Calculated properties

We ran DFT (PBEsol) on mercury on the sodium site (HgNa) in Fr2NaTlCl6 (francium sodium thallium chloride) in Fm-3m, no. 225 (1 in every 4 substituted) and found that its ΔE_sub is 2.67 eV.

When the (010) surface plane of V5Ru6Zn intermetallic in Cmmm, no. 65 (film 18.9 angstroms in thickness) is calculated with DFT (r2SCAN), the surface energy is 2.84 J/m^2.

When AlAs2In3P2 in P3m1, no. 156 is calculated with DFT (r2SCAN), the a is 4.155 angstrom and the c-axis length is 13.72 angstrom.

We ran DFT (r2SCAN) on the (100) surface of Sc4TiN4 in I4/m (7.0 Å film) and found that its electron work function is 2.33 eV.

We ran TM on a neutral missing antimony atom (VSb) in YNi4Sb2 (yttrium nickel antimonide) in P42/mnm, no. 136 (28-atom simulation cell) and found that its near-Fermi-level density of states (DOS, window half-width ≈ 0.4 eV) is 0.834 states/eV per atom.

When rhodium on the gold site (RhAu) in L12 Au3Cu (1 in every 24 substituted) is calculated with DFT (PBEsol) (remark: doubtful), the ΔE_sub is 0.13 eV.

We ran hybrid DFT (HSE06) on a neutral aluminum-on-iron antisite defect (AlFe) in LuFe4Al8 intermetallic in I4/mmm, no. 139 (26-atom simulation cell) and found that its near-Fermi-level density of states (DOS, window half-width ≈ 0.4 eV) is 0.299 states/eV per atom, its spin polarization near the Fermi level is -26.84 %, its cell spin magnetic moment is 14.73 μ_B and its max. atomic spin moment ms is 2.615 μ_B.

When OSb2Sr4 in I4mm, no. 107 is calculated with AM05, the directional harmonic mean hole mass ⟨1/mh*⟩⁻¹ is 0.261 m_0.

We ran vdW-DF2 on MgYNi2Ga2 intermetallic in P-3m1, no. 164 and found that its near-Fermi-level density of states (DOS, window half-width ≈ 0.2 eV) is 0.635 states/eV per atom.

When the (11-20) surface plane of GeInN2Zr4 in P-6m2, no. 187 (film 8.1 angstroms in thickness) is calculated with hybrid DFT (HSE06), the electron work function is 3.21 eV.

When a neutral missing hydrogen atom (VH) (site 3 of 3) in SrMg2H6 (strontium magnesium hydride) in P4/mmm, no. 123 (72-atom simulation cell) is calculated with GW (G₀W₀@r2SCAN), the computed E_LUMO − E_HOMO is 2.284 eV.

When the (010) surface of Cr5MnRh6 in Cmmm (5.6 Å film) is calculated with DFT (PBEsol) (remark: not the ground state; doubtful), the near-Fermi-level density of states (DOS, window half-width ≈ 0.2 eV) is 1.507 states/eV per atom, the spin polarization near the Fermi level is 21.83 % and the max. atomic spin moment ms is 3.153 μ_B.

When Mg4SeTe7Zn4 in Pmm2, no. 25 is calculated with DFT (PBEsol), the B0 is 44 GPa.

We ran PET-MAD-S 1.6 (machine-learned potential) on a neutral missing silver atom (VAg) in Y3Ag2Al intermetallic in P-3m1, no. 164 (36-atom simulation cell, with respect to the elemental phases) and found that its energy of formation is 1.21 eV.

We ran PBEsol+D3(BJ) on the (100) surface plane of Al5AsSb4 in Imm2, no. 44 (film 8.6 angstroms in thickness) and found that its computed energy band gap is 0.83 eV.

We ran RS-DDH on a neutral missing oxygen atom (VO) in RbTlO (rubidium thallium oxide) in C2/m, no. 12 (36-atom simulation cell) (remark: doubtful) and found that its computed largest eigenvalue gap in the neighborhood of the Fermi level is 1.546 eV.

When cadmium on the boron site (CdB) (next to 4 N) in AsB5N4 in Imm2, no. 44 (1 in every 25 substituted) is calculated with BEEF-vdW, the near-Fermi-level density of states (DOS, window half-width ≈ 0.4 eV) is 0.035 states/eV per atom.

We ran DFT (r2SCAN) on the (100) surface plane of Al2Ba3GeSi in Imm2, no. 44 (film 10.7 angstroms in thickness) and found that its electron work function is 2.92 eV.

When a neutral manganese-on-nickel antisite defect (MnNi) in Na2MnNiO4 (sodium manganese nickel oxide) in P2/m, no. 10 (32-atom simulation cell, with respect to the elemental phases) is calculated with DFT (r2SCAN) (remark: doubtful: two programs disagree under PBEsol), the energy of formation is -1.75 eV.

We ran hybrid DFT (HSE06) on a neutral N-on-P antisite in B3N2P in C222 (24-atom cell, from the pure elements) (remark: doubtful: it includes the strain energy of another functional's geometry) and found that its energy of formation is -2.35 eV.

We ran DFT (PBEsol) on silver indium diselenide (AgInSe2) in R3m, no. 160 and found that its average volume per atom is 27.4 Å3/atom. Measurements on AgInSe2 (I-42d) find a volume of 27.00 Å³/atom (diffraction).

We ran MS1 on arsenic on the sulfur site (AsS) (site 2 of 3) in a sheet of MoS3SeW (5.56% As doping) (remark: doubtful) and found that its electron work function is 5.57 eV.

When the (110) surface plane of strontium carbonate (SrCO3) in Ama2, no. 40 (film 8.0 angstroms in thickness) is calculated with r2SCAN+D4, the electron affinity is 1.11 eV.

When the (110) surface plane of InPd2RhSn2Y3 in Amm2, no. 38 (film 7.1 angstroms in thickness) is calculated with SOGGA (remark: doubtful: it includes the strain energy of another functional's geometry), the surface energy is 1.54 J/m^2.